Simulation summary

* Heusler Co2MnSi [Fm-3m], transition: Curie: r²SCAN linear response, Monte Carlo TC from linear-response Jij 1221 K; vs observed: Curie temperature 985 K
* Be₃MgO₄ [Pca2₁]: hybrid DFT (HSE06) HSE06 Young's modulus 305 GPa, elastic shear modulus μ at the HSE06 level 123 GPa, HSE06 bulk modulus 194 GPa, specific stiffness (E/ρ) 98.3 GPa cm³/g
* InGa3N4 [P63mc]: DFT (r2SCAN) cell volume per atom 12.3 Å^3/atom
* Ba₃P₄Ru₂ [P-1]: DFT (r2SCAN) cell volume per atom 26.3 Å^3/atom
* InO₅RuSr [C2/m]: DFT (r2SCAN) ΔHf -1.89 eV atom⁻¹
* WOI2 [R-3]: r²SCAN+rVV10 calculated density 6.56 g/cm^3, energy above the convex hull of competing phases 124 meV atom⁻¹, cohesive energy 4.34 eV atom⁻¹, DOS at EF 0.52 per eV per atom
* Sr2HfZn [P4/nmm]: DFT (r2SCAN) (remark: the magnetic order is undecided) total magnetic moment per atom 0.02 Bohr magnetons per atom
* Mg₃O₄V [P2/c]: DFT (r2SCAN) total magnetic moment per atom 0.00 Bohr magnetons per atom